Relaxed structures from a DFT study of interstitial W in BP (F-43m)

They can include metastable forms and reference structures, such as a clean host or a free molecule. Learned potentials proposed many of the starting structures, and made any amorphous part.

A periodic cell (B27P27W, charge +4, net moment 2 μB), relaxed in DD-RSH-CAM with forces of up to 0.12 eV/Å left:
55
Lattice="-6.8043 0 6.8043 0 6.8043 6.8043 -6.8043 6.8043 0" pbc="T T T"
B -2.255 2.255 0.035
B -4.571 4.567 0.035
B -6.815 6.813 0.033
B -2.251 0.039 2.261
B -4.545 2.28 2.288
B -0.045 2.251 2.257
B -2.281 4.543 2.288
B -6.782 4.57 2.258
B -4.575 6.782 2.26
P -3.413 3.411 3.414
P -5.675 5.671 3.423
P -7.956 7.956 3.423
B -2.286 2.285 4.549
B -4.54 4.537 4.55
B -6.815 6.814 4.522
B -4.578 0.035 4.588
B -6.791 2.248 4.588
B -8.97 4.65 4.583
B -0.036 4.575 4.588
B -2.248 6.787 4.588
B -4.659 8.976 4.578
P -5.675 3.415 5.677
P -7.905 5.726 5.747
P -3.416 5.669 5.678
P -5.724 7.903 5.746
P -10.214 7.957 5.678
P -7.955 10.212 5.677
B -4.578 2.25 6.795
B -6.807 4.52 6.824
B -2.248 4.572 6.795
B -9.11 6.822 6.825
B -4.52 6.805 6.824
B -6.822 9.107 6.824
P -10.218 10.216 7.761
P -5.714 5.716 7.926
P -7.916 7.912 7.925
P -7.957 3.419 7.959
P -10.211 5.672 7.961
P -12.489 7.945 7.956
P -3.42 7.955 7.961
P -5.674 10.208 7.959
P -7.946 12.485 7.956
B -4.602 4.578 8.98
B -9.032 9.044 8.981
B -6.815 6.814 9.115
P -7.955 5.671 10.221
P -10.241 7.764 10.244
P -5.675 7.956 10.221
P -12.668 10.196 10.236
W -10.215 10.217 10.238
P -7.768 10.236 10.239
P -10.191 12.665 10.247
P -7.941 7.939 12.5
P -12.493 12.492 12.5
P -10.215 10.218 12.661

A periodic cell (B27P27W, charge -2, net moment 2 μB), relaxed in DD-RSH-CAM with forces of up to 0.35 eV/Å left:
55
Lattice="-6.8043 0 6.8043 0 6.8043 6.8043 -6.8043 6.8043 0" pbc="T T T"
B -2.248 2.251 0.032
B -4.529 4.543 0.019
B -2.248 0.024 2.26
B -4.53 2.264 2.276
B -0.013 2.264 2.269
B -6.782 4.542 2.268
B -2.266 4.541 2.281
B -4.576 6.766 2.262
P -3.397 3.403 3.4
P -5.688 5.666 3.404
P -7.935 7.937 3.402
B -4.542 4.529 4.539
B -6.807 6.809 4.547
B -2.266 6.786 4.543
B -9.072 9.072 4.545
B -6.782 2.258 4.552
B -0.009 4.547 4.556
B -11.334 6.817 4.553
B -8.945 4.594 4.699
B -4.621 9.029 4.665
P -5.682 3.403 5.667
P -7.93 5.721 5.703
P -3.408 5.667 5.664
P -10.204 7.94 5.678
P -5.679 7.921 5.675
P -7.929 10.203 5.668
B -4.573 2.262 6.781
B -6.813 4.545 6.813
B -2.257 4.536 6.788
B -9.053 6.824 6.83
B -4.535 6.801 6.812
B -0.008 6.799 6.808
B -6.789 9.075 6.812
P -10.207 10.178 7.799
P -7.935 3.407 7.935
P -10.2 5.68 7.933
P -5.682 5.671 7.912
P -12.483 7.94 7.935
P -7.906 7.94 7.927
P -3.396 7.934 7.93
P -5.662 10.205 7.93
P -7.944 12.46 7.939
B -9.197 8.849 8.881
B -4.625 4.622 9.044
B -6.789 6.807 9.073
P -7.928 5.673 10.206
P -10.217 7.795 10.158
P -5.665 7.936 10.209
P -12.576 10.21 10.199
W -10.15 10.187 10.197
P -10.217 12.593 10.156
P -7.801 10.301 10.299
P -7.946 7.942 12.457
P -12.459 12.471 12.468
P -10.184 10.192 12.596

A periodic cell (B27P27W, charge -2), relaxed in DD-RSH-CAM with forces of up to 0.24 eV/Å left:
55
Lattice="-6.8043 0 6.8043 0 6.8043 6.8043 -6.8043 6.8043 0" pbc="T T T"
B -2.254 2.25 0.037
B -2.266 0.007 2.266
B -4.531 2.263 2.272
B -0.011 2.27 2.276
B -6.791 4.533 2.273
B -4.58 6.762 2.257
P -3.396 3.401 3.395
P -5.692 5.666 3.395
P -7.939 7.931 3.399
B -4.545 4.53 4.534
B -6.806 6.811 4.546
B -2.266 6.787 4.527
B -9.07 9.073 4.546
B -6.785 2.243 4.551
B -0.017 4.566 4.571
B -11.329 6.818 4.565
B -8.92 4.532 4.739
B -4.651 9.193 4.767
P -5.687 3.398 5.661
P -7.946 5.723 5.699
P -3.401 5.66 5.658
P -10.203 7.946 5.674
P -5.666 7.932 5.655
P -7.928 10.203 5.668
B -4.579 2.26 6.769
B -11.321 4.558 6.831
B -6.814 4.553 6.798
B -9.051 6.831 6.828
B -4.528 6.798 6.802
B -0.014 6.8 6.814
B -6.777 9.072 6.794
B -9.063 11.322 6.785
P -10.166 10.104 7.784
P -7.933 3.411 7.929
P -10.192 5.692 7.931
P -5.672 5.665 7.896
P -12.488 7.942 7.935
P -7.868 7.921 7.904
P -3.399 7.928 7.93
P -5.659 10.203 7.92
P -7.951 12.453 7.941
B -9.196 8.795 8.822
B -9.069 4.542 9.079
B -6.779 6.793 9.064
B -4.672 4.706 9.163
P -10.167 7.784 10.081
P -7.927 5.672 10.204
P -5.659 7.929 10.208
P -12.595 10.232 10.224
W -10.158 10.163 10.152
P -10.253 12.579 10.156
P -7.808 10.311 10.337
P -7.955 7.937 12.461
P -12.457 12.476 12.479
P -10.183 10.202 12.609

A periodic cell (B27P27W, charge +3, net moment 1 μB), relaxed in DD-RSH-CAM with forces of up to 0.14 eV/Å left:
55
Lattice="-6.8043 0 6.8043 0 6.8043 6.8043 -6.8043 6.8043 0" pbc="T T T"
B -2.248 2.248 0.021
B -4.554 4.549 0.021
B -0.042 2.229 2.236
B -4.569 6.766 2.24
B -2.247 0.016 2.256
B -4.531 2.271 2.28
B -2.27 4.532 2.278
B -6.784 4.553 2.257
P -3.401 3.401 3.401
P -5.668 5.663 3.406
P -7.943 7.938 3.406
B -2.272 2.271 4.538
B -4.531 4.53 4.538
B -6.792 6.814 4.522
B -4.65 8.972 4.527
B -4.557 0.02 4.574
B -6.782 2.244 4.577
B -0.027 4.557 4.566
B -8.94 4.663 4.613
B -2.246 6.78 4.564
P -5.667 3.405 5.665
P -7.869 5.738 5.748
P -3.402 5.665 5.661
P -10.204 7.941 5.664
P -5.692 7.912 5.726
P -7.942 10.204 5.663
B -4.579 2.224 6.762
B -6.79 4.521 6.823
B -2.245 4.557 6.772
B -9.088 6.819 6.822
B -4.507 6.797 6.817
B -6.808 9.099 6.817
B -6.811 13.596 6.812
P -10.219 10.186 7.718
P -7.944 3.408 7.94
P -10.198 5.662 7.94
P -5.684 5.7 7.927
P -12.487 7.924 7.927
P -7.908 7.918 7.926
P -3.406 7.943 7.949
P -5.663 10.199 7.949
P -7.942 12.466 7.938
B -4.626 4.466 8.927
B -9.116 9.009 8.926
B -6.801 6.805 9.104
P -7.942 5.665 10.203
P -10.242 7.764 10.219
P -5.663 7.944 10.205
P -12.661 10.166 10.215
W -10.189 10.232 10.198
P -7.774 10.281 10.297
P -10.113 12.644 10.307
P -7.937 7.931 12.477
P -12.478 12.471 12.475
P -10.163 10.242 12.609

A periodic cell (B27P27W, charge +2, net moment 2 μB), relaxed in DD-RSH-CAM with forces of up to 0.11 eV/Å left:
55
Lattice="-6.8043 0 6.8043 0 6.8043 6.8043 -6.8043 6.8043 0" pbc="T T T"
B -2.249 2.252 0.026
B -4.557 4.556 0.031
B -6.808 6.8 0.008
B -2.247 0.025 2.249
B -0.035 2.236 2.247
B -4.533 2.27 2.278
B -2.271 4.532 2.28
B -6.781 4.557 2.252
B -4.559 6.781 2.255
P -3.401 3.399 3.402
P -5.668 5.666 3.401
P -7.942 7.934 3.4
B -4.533 4.531 4.539
B -6.802 6.801 4.528
B -9.075 9.071 4.54
B -4.556 0.022 4.572
B -6.785 2.251 4.57
B -0.027 4.555 4.569
B -8.969 4.655 4.597
B -2.25 6.783 4.566
B -4.632 9.002 4.597
P -5.668 3.402 5.665
P -7.886 5.704 5.726
P -3.403 5.665 5.664
P -10.207 7.937 5.666
P -5.701 7.898 5.707
P -7.94 10.203 5.665
B -4.567 2.232 6.768
B -6.791 4.52 6.825
B -2.245 4.555 6.774
B -9.085 6.808 6.818
B -4.516 6.798 6.816
B -6.803 9.088 6.813
P -10.202 10.181 7.739
P -7.942 3.403 7.941
P -10.203 5.666 7.944
P -5.685 5.695 7.924
P -12.48 7.932 7.932
P -7.905 7.911 7.917
P -3.403 7.942 7.941
P -5.666 10.204 7.943
P -7.941 12.472 7.933
B -4.618 4.512 8.95
B -9.044 9.021 8.953
B -6.799 6.802 9.102
P -7.941 5.666 10.207
P -10.218 7.792 10.215
P -5.665 7.942 10.208
P -12.651 10.172 10.222
W -10.215 10.232 10.182
P -7.791 10.239 10.236
P -10.13 12.645 10.276
P -7.94 7.937 12.476
P -12.476 12.472 12.476
P -10.215 10.203 12.615

A periodic cell (B27P27W, charge +2), relaxed in DD-RSH-CAM:
55
Lattice="-6.8043 0 6.8043 0 6.8043 6.8043 -6.8043 6.8043 0" pbc="T T T"
B -2.248 2.252 0.018
B -4.549 4.551 0.016
B -0.051 2.217 2.224
B -4.585 6.75 2.221
B -4.53 2.272 2.28
B -2.269 4.533 2.272
B -6.79 4.559 2.262
B -9.046 6.814 2.265
P -3.4 3.404 3.401
P -5.675 5.669 3.407
P -7.939 7.932 3.406
B -2.271 2.27 4.539
B -4.534 4.532 4.539
B -6.778 6.83 4.542
B -4.672 8.926 4.459
B -6.789 2.256 4.565
B -0.026 4.548 4.556
B -11.348 6.816 4.563
B -2.254 6.776 4.555
B -8.919 4.674 4.676
P -5.671 3.405 5.665
P -3.402 5.666 5.665
P -10.203 7.938 5.664
P -5.67 7.941 5.729
P -7.941 10.205 5.666
P -7.849 5.761 5.761
B -4.579 2.224 6.76
B -6.782 4.532 6.831
B -2.255 4.55 6.78
B -9.077 6.828 6.832
B -4.505 6.801 6.823
B -0.014 6.786 6.794
B -6.807 9.103 6.825
P -10.233 10.185 7.74
P -7.939 3.402 7.934
P -10.204 5.667 7.933
P -5.673 5.699 7.937
P -12.496 7.914 7.909
P -7.912 7.935 7.938
P -5.661 10.208 7.95
P -7.944 12.465 7.935
P -3.398 7.945 7.95
B -4.671 4.423 8.932
B -9.174 8.953 8.943
B -6.8 6.808 9.105
P -7.942 5.665 10.205
P -10.258 7.744 10.185
P -5.66 7.946 10.207
P -12.666 10.163 10.179
W -10.184 10.23 10.215
P -7.791 10.33 10.325
P -10.078 12.617 10.325
P -7.945 7.935 12.464
P -12.474 12.464 12.463
P -10.094 10.312 12.611

A periodic cell (B27P27W), relaxed in HSE06 with forces of up to 0.18 eV/Å left:
55
Lattice="-6.8043 0 6.8043 0 6.8043 6.8043 -6.8043 6.8043 0" pbc="T T T"
B -2.24 0.057 2.202
B -4.52 2.29 2.25
B -6.75 4.582 2.206
B -0.021 2.237 2.256
B -4.548 6.798 2.255
P -3.393 3.415 3.389
P -5.668 5.686 3.386
P -7.94 7.933 3.382
B -4.51 0.032 4.54
B -6.778 2.288 4.535
B -2.265 2.276 4.528
B -4.53 4.547 4.527
B -0.021 4.564 4.549
B -8.83 4.773 4.461
B -6.827 6.789 4.535
B -2.239 6.791 4.553
B -4.575 8.969 4.66
P -5.663 3.415 5.662
P -7.893 5.696 5.749
P -3.396 5.681 5.655
P -10.2 7.949 5.663
P -5.733 7.903 5.667
P -7.943 10.221 5.659
B -6.787 0.014 6.776
B -4.55 2.248 6.767
B -9.044 2.28 6.803
B -6.772 4.546 6.835
B -11.338 4.56 6.809
B -2.263 4.562 6.783
B -9.071 6.831 6.831
B -4.521 6.825 6.789
B -6.805 9.096 6.8
P -10.226 10.204 7.785
P -7.924 3.411 7.93
P -10.199 5.682 7.931
P -5.658 5.714 7.921
P -12.47 7.942 7.92
P -7.912 7.955 7.933
P -3.383 7.967 7.902
P -5.652 10.231 7.906
P -7.926 12.496 7.901
B -4.714 4.446 8.938
B -9.066 9.027 9.006
B -9.061 4.548 9.073
B -6.787 6.826 9.091
P -7.93 5.685 10.202
P -10.208 7.812 10.211
P -5.643 7.96 10.194
P -12.628 10.228 10.161
W -10.183 10.29 10.207
P -7.763 10.324 10.199
P -10.037 12.664 10.261
P -7.927 7.964 12.448
P -12.448 12.482 12.444
P -10.305 10.11 12.587

A periodic cell (B27P27W), relaxed in DD-RSH-CAM with forces of up to 0.17 eV/Å left:
55
Lattice="-6.8043 0 6.8043 0 6.8043 6.8043 -6.8043 6.8043 0" pbc="T T T"
B -2.239 0.055 2.206
B -6.752 4.582 2.21
B -0.02 2.24 2.255
B -4.52 2.29 2.251
B -4.549 6.799 2.255
P -3.393 3.415 3.389
P -5.668 5.687 3.386
P -7.939 7.935 3.382
B -4.513 0.031 4.54
B -6.779 2.286 4.535
B -2.264 2.277 4.529
B -4.53 4.547 4.527
B -8.85 4.755 4.48
B -6.827 6.79 4.534
B -0.02 4.564 4.551
B -2.24 6.792 4.553
B -4.58 8.979 4.656
P -5.663 3.414 5.66
P -7.894 5.695 5.745
P -3.395 5.681 5.654
P -10.201 7.949 5.661
P -5.729 7.903 5.666
P -7.941 10.221 5.659
B -6.788 0.015 6.778
B -4.55 2.249 6.766
B -9.044 2.281 6.804
B -6.773 4.545 6.834
B -11.338 4.564 6.81
B -2.261 4.562 6.783
B -9.071 6.831 6.829
B -4.519 6.825 6.789
B -6.803 9.096 6.799
P -10.222 10.203 7.781
P -7.923 3.412 7.931
P -10.198 5.685 7.931
P -5.658 5.713 7.919
P -12.469 7.943 7.92
P -7.91 7.955 7.93
P -3.383 7.967 7.902
P -5.652 10.231 7.907
P -7.926 12.496 7.902
B -4.704 4.458 8.94
B -9.06 9.022 9.003
B -9.062 4.548 9.073
B -6.787 6.825 9.09
P -7.929 5.686 10.202
P -10.204 7.812 10.204
P -5.645 7.959 10.193
P -12.626 10.226 10.167
W -10.185 10.285 10.2
P -7.767 10.316 10.196
P -10.046 12.661 10.258
P -7.928 7.964 12.448
P -12.449 12.484 12.445
P -10.299 10.121 12.589
